{"formula": "AgGa2O6P", "sg": "C2/c", "xc": "r2SCAN with spin–orbit coupling", "spin splitting of the valence band [meV]": 0.00, "valence-band spin-splitting strength αv [eV Å]": 0.00, "spin-splitting energy ΔE (CB) [meV]": 0.00, "conduction-band spin-splitting coefficient α [eV Å]": 0.00}
{"formula": "CaS4Y3", "sg": "Pmmm", "xc": "r2SCAN meta-GGA", "average Bader volume of Ca [Å³]": 12.8, "average Bader volume of Y [Å³]": 15.4, "average Bader volume of S [Å³]": 28.1}
{"formula": "AgCuSe4", "sg": "P2/c", "xc": "r2SCAN meta-GGA", "ε″ (interband, 0.5 eV)": 14, "ε″ (interband, 0.75 eV)": 34, "ε″ (interband, 1 eV)": 26, "ε″ (interband, 1.25 eV)": 17, "ε″ (interband, 1.5 eV)": 11, "ε″ (interband, 2 eV)": 8.1}
{"formula": "CdEr", "sg": "Pm-3m", "xc": "r2SCAN meta-GGA", "bulk modulus B [GPa]": 66}
{"formula": "C32H28Cl2CuN4O2", "sg": "P-1", "xc": "r2SCAN+rVV10", "net magnetic moment μ [μB per atom]": 0.01}
{"formula": "Nb7Ga3", "sg": "C2/m", "xc": "r2SCAN meta-GGA", "lightness (L*)": 81, "a* (CIELAB colour)": 0.00, "yellowness (b*)": 2, "CIELAB chroma": 2}
{"formula": "Ni2AuGa", "sg": "P4/mmm", "xc": "r2SCAN meta-GGA", "ε″ (interband, 3 eV)": 12, "ε″ (interband, 5 eV)": 8.2}
{"formula": "FeGe2Zr2", "sg": "P4/mbm", "xc": "r2SCAN meta-GGA", "absorption cross section per unit volume of a small sphere in water from 400 to 700 nm [μm²/μm³]": 13, "absorption cross section per unit volume of a small sphere in water from 700 to 1350 nm [μm²/μm³]": 5.6}
{"formula": "TbNiGe2", "sg": "Cmcm", "xc": "r2SCAN meta-GGA", "plasma energy ħω_p [eV]": 4.51, "root mean square (RMS) electron velocity on the Fermi surface [×10⁵ m/s]": 5.90, "product of resistivity and mean free path [×10⁻¹⁶ Ω m²]": 15.6, "lowest plasma frequency ωp [eV]": 3.50, "maximum plasma energy ħω_p [eV]": 5.01, "electrical resistivity times electron mean free path (ρ·λ) for transport along the best axis [×10⁻¹⁶ Ω m²]": 12.9}
{"formula": "CoGe2Hf6", "sg": "P-62m", "xc": "r2SCAN meta-GGA", "mean Bader charge on hafnium atoms [e]": 0.98, "mean Bader charge on cobalt atoms [e]": -2.18, "mean Bader charge on germanium atoms [e]": -1.85}
{"formula": "InIr4La2Sn3", "sg": "P-4m2", "xc": "r2SCAN meta-GGA", "Fermi-level density of states g(EF) in the presence of SOC [per eV per atom]": 0.58}
{"formula": "C8H5NiS5", "sg": "P2_1", "xc": "r2SCAN+rVV10", "E_form [eV atom⁻¹]": 0.11}
{"formula": "Ga3PtSc4", "sg": "Pmm2", "xc": "r2SCAN meta-GGA", "hyperbolic spectral bandwidth Δ(ħω) [eV]": 0.00, "average interband contribution to Im(ε) in the 800–2500 nm range": 38}
{"formula": "Eu2GaI", "sg": "P2_1/m", "xc": "r2SCAN+rVV10", "electric field gradient Vzz at Ga [×10²¹ V/m²]": -2.08, "EFG asymmetry (Ga)": 0.94, "magnitude of the Ga quadrupole coupling constant [MHz]": 8.61, "highest NQR transition frequency for Ga [MHz]": 4.89, "electric field gradient Vzz at I [×10²¹ V/m²]": 3.67, "EFG asymmetry (I)": 0.27}
{"formula": "CuGa2Y", "sg": "Cmmm", "xc": "r2SCAN meta-GGA", "electric field gradient Vzz at Y [×10²¹ V/m²]": 1.82, "EFG asymmetry (Y)": 0.27, "electric field gradient Vzz at Cu [×10²¹ V/m²]": -0.94, "EFG asymmetry (Cu)": 0.26, "magnitude of the Cu quadrupole coupling constant [MHz]": 5.02, "highest NQR transition frequency for Cu [MHz]": 2.54}
{"formula": "K4O8P2Pd", "sg": "C2/m", "xc": "r2SCAN meta-GGA", "electron density-of-states effective mass [m_0]": 16, "conduction-band effective DOS at room temperature [cm^-3]": 1.6e+21, "energy separation to the next conduction band [eV]": 1.86, "effective mass of holes [m_0]": 30, "mdh* [m_0]": 22, "valence band effective density of states Nv at room temperature [cm^-3]": 2.5e+21}
{"formula": "Na2MnGe2Se6", "sg": "I4/mcm", "xc": "r2SCAN+rVV10", "elastic constant C11 [GPa]": 29.7, "elastic constant C12 [GPa]": 17.2, "elastic constant C13 [GPa]": 8.1, "elastic constant C33 [GPa]": 75.0, "elastic constant C44 [GPa]": 7.7, "elastic constant C66 [GPa]": 16.7}
{"formula": "La3Sb2S", "sg": "Fddd", "case": "121Sb Mössbauer spectrum", "xc": "r2SCAN+rVV10", "mean isomer shift δ with respect to InSb [mm/s]": 1.09}
{"formula": "Fe3O14P4Pb", "sg": "P2_1/c", "xc": "r2SCAN+U", "pressure coefficient of the band gap dE_g/dP [meV/GPa]": -15.8, "calculated change in band gap per unit volumetric strain [eV]": 1.51, "calculated dE_g^dir/d ln V [eV]": 1.33, "logarithmic volume derivative of the magnetic moment": 0.01, "K [GPa]": 95.6}
{"formula": "Co8ScZr3", "sg": "R3m", "xc": "r2SCAN meta-GGA", "net magnetic moment μ [μB per atom]": 0.65}
{"formula": "MgInAlO4", "sg": "P4122", "xc": "r2SCAN meta-GGA", "electron density-of-states effective mass [m_0]": 0.34, "conduction-band effective DOS at room temperature [cm^-3]": 5e+18, "energy separation to the next conduction band [eV]": 2.23, "effective mass of holes [m_0]": 1.9, "mdh* [m_0]": 2.9, "valence band effective density of states Nv at room temperature [cm^-3]": 1.3e+20}
{"formula": "orthorhombic silver tantalate", "xc": "r2SCAN meta-GGA", "average Bader volume of Ag [Å³]": 16.5, "average Bader volume of Ta [Å³]": 8.8, "average Bader volume of O [Å³]": 11.8}
{"formula": "CdIrO6Sr3", "sg": "R-3c", "xc": "r2SCAN meta-GGA", "average Bader volume of Sr [Å³]": 16.2, "average Bader volume of Cd [Å³]": 16.0, "average Bader volume of Ir [Å³]": 11.7, "average Bader volume of O [Å³]": 13.4}
{"formula": "Ge4InIr2Y4", "sg": "C2/m", "xc": "r2SCAN meta-GGA", "E_form [eV atom⁻¹]": -0.93}
{"formula": "As4CuNi3Y2", "sg": "P-4m2", "xc": "r2SCAN meta-GGA", "Y 4d orbital occupancy per atom": 2.2, "Ni 3d orbital occupancy per atom": 8.9, "occupied Ni 3d band center relative to the Fermi level [eV]": -2.37, "Cu 3d orbital occupancy per atom": 9.7, "occupied Cu 3d band center relative to the Fermi level [eV]": -3.75, "As 4s orbital occupancy per atom": 1.6}
{"formula": "ordered LaRh2Sn0.5Ge1.5", "sg": "P-4m2", "xc": "r2SCAN meta-GGA", "distance between the nearest rhodium and germanium atoms [Å]": 2.46, "distance between the nearest rhodium and tin atoms [Å]": 2.61, "distance between the nearest lanthanum and rhodium atoms [Å]": 3.26}
{"formula": "H3O2", "sg": "C2/c", "xc": "r2SCAN with spin–orbit coupling", "spin splitting of the valence band [meV]": 0.00, "valence-band spin-splitting strength αv [eV Å]": 0.00, "spin-splitting energy ΔE (CB) [meV]": 0.00, "conduction-band spin-splitting coefficient α [eV Å]": 0.00}
{"formula": "Hf2Ir3Mg2", "sg": "R-3m", "xc": "r2SCAN meta-GGA", "ε″ (interband, 3 eV)": 10, "ε″ (interband, 5 eV)": 14}
{"formula": "Ta2MoIr", "sg": "P4/mmm", "xc": "r2SCAN meta-GGA", "ε″ (interband, 0.5 eV)": 42, "ε″ (interband, 0.75 eV)": 27, "ε″ (interband, 1 eV)": 25, "ε″ (interband, 1.25 eV)": 29, "ε″ (interband, 1.5 eV)": 26, "ε″ (interband, 2 eV)": 51}
{"formula": "magnesium orthotellurate", "sg": "R-3", "xc": "r2SCAN meta-GGA", "electric field gradient Vzz at Mg [×10²¹ V/m²]": -0.98, "EFG asymmetry (Mg)": 0.70, "magnitude of the Mg quadrupole coupling constant [MHz]": 4.74, "highest NQR transition frequency for Mg [MHz]": 1.32}
{"formula": "fluorite plutonium dioxide", "xc": "r2SCAN meta-GGA", "splitting between the top valence band and the next same-spin band [eV]": 0.04}
{"formula": "antiperovskite InNTm3", "xc": "r2SCAN meta-GGA", "cell volume per atom [A^3/atom]": 20.8, "measured": "volume = 20.87 Å³/atom (diffraction)"}